Computed values

Calculations on TlMnAuS<sub>2</sub> (Cmme) with r2SCAN meta-GGA yield an atomic volume of 23.4 A^3/atom. Calculations on NaLuFeO3 (Cmcm) with r²SCAN+U yield an atomic volume of 15.6 A^3/atom. With r2SCAN meta-GGA, we obtain for BaMg<sub>2</sub>Zn (Cmcm) an atomic volume of 29.6 A^3/atom. With r2SCAN meta-GGA, we obtain for V<sub>12</sub>NiGe<sub>3</sub> (Pmmm) an atomic volume of 13.1 A^3/atom. Calculations on Nb<sub>6</sub>RhIr (Pm-3) with r2SCAN meta-GGA yield an atomic volume of 17.1 A^3/atom. With r²SCAN+rVV10, we obtain for Cs<sub>4</sub>LiCa<sub>3</sub>Br<sub>12</sub> (Im-3m) an atomic volume of 34.9 A^3/atom. Calculations on Ca3AgSn (Cmcm) with r2SCAN meta-GGA yield an atomic volume of 30.0 A^3/atom. Calculations on Sc5CoAl4 (P4/mmm) with r2SCAN meta-GGA yield an atomic volume of 18.5 A^3/atom. With r2SCAN meta-GGA, we obtain for YFe<sub>3</sub>Al<sub>9</sub> (C2/m) an atomic volume of 15.1 A^3/atom. With r²SCAN+U+rVV10, we obtain for Sr2MnCl6 (P21/c) an atomic volume of 25.1 A^3/atom. With r2SCAN meta-GGA, we obtain for Ce<sub>3</sub>AlTiS<sub>7</sub> (P6<sub>3</sub>) an atomic volume of 22.6 A^3/atom. With r2SCAN meta-GGA, we obtain for K<sub>2</sub>PbSi<sub>4</sub>O<sub>10</sub> (P-1) an atomic volume of 15.3 A^3/atom. With r2SCAN meta-GGA, we obtain for Ga8Al (I4/mmm) an atomic volume of 17.9 A^3/atom. With r²SCAN+rVV10, we obtain for Cu2VSe4 (P-42m) an atomic volume of 23.0 A^3/atom. Calculations on Tl<sub>5</sub>Cd<sub>2</sub>Cl<sub>12</sub> (C2/m) with r²SCAN+rVV10 yield an atomic volume of 27.9 A^3/atom. With r²SCAN+U, we obtain for Fe3B7O14 (Cc) an atomic volume of 9.1 A^3/atom. Calculations on CsLaCoCl6 (C2) with r²SCAN+U+rVV10 yield an atomic volume of 34.2 A^3/atom. Calculations on K<sub>4</sub>TlNp<sub>3</sub>O<sub>12</sub> (Im-3m) with r²SCAN+U yield an atomic volume of 15.9 A^3/atom. With r2SCAN meta-GGA, we obtain for SrMg<sub>2</sub>In<sub>3</sub> (P6<sub>3</sub>/mmc) an atomic volume of 26.8 A^3/atom. Calculations on C<sub>8</sub>H<sub>16</sub>CuF<sub>6</sub>N<sub>4</sub>O<sub>4</sub> (C2/c) with r²SCAN+rVV10 yield an atomic volume of 8.5 A^3/atom. With r²SCAN+rVV10, we obtain for Sn<sub>3</sub>Te<sub>2</sub>S (Immm) an atomic volume of 29.1 A^3/atom. With r2SCAN meta-GGA, we obtain for Sr3MgGa (Cmcm) an atomic volume of 36.8 A^3/atom. With r²SCAN+rVV10, we obtain for KPbBeBr<sub>5</sub> (C2/c) an atomic volume of 33.0 A^3/atom. With r2SCAN meta-GGA, we obtain for Mn<sub>2</sub>AuSe<sub>4</sub> (C2/m) an atomic volume of 24.3 A^3/atom. Calculations on SrMg<sub>5</sub>Ga<sub>2</sub> (Immm) with r2SCAN meta-GGA yield an atomic volume of 24.0 A^3/atom. With r2SCAN meta-GGA, we obtain for Ca2HfIr4Ge3 (P-4m2) an atomic volume of 18.7 A^3/atom. With r²SCAN+rVV10, we obtain for Ga3ThBr7 (Cm) an atomic volume of 34.0 A^3/atom. Calculations on La<sub>4</sub>PNSe<sub>2</sub> (P2/m) with r²SCAN+rVV10 yield an atomic volume of 25.4 A^3/atom. Calculations on CrRh<sub>5</sub>Ir<sub>2</sub> (I4/mmm) with r2SCAN meta-GGA yield an atomic volume of 13.8 A^3/atom. Calculations on Nb6RuZn (Pm-3) with r2SCAN meta-GGA yield an atomic volume of 17.0 A^3/atom. Experimentally, CuC10N2H8Cl4 (P-1) has a volume of 13.16 Å³/atom (150 K, diffraction). With r²SCAN+rVV10, we obtain for CuC<sub>10</sub>N<sub>2</sub>H<sub>8</sub>Cl<sub>4</sub> (P-1) an atomic volume of 12.3 A^3/atom. With r2SCAN meta-GGA, we obtain for Ba<sub>3</sub>InRuIrO<sub>9</sub> (P6<sub>3</sub>mc) an atomic volume of 14.1 A^3/atom.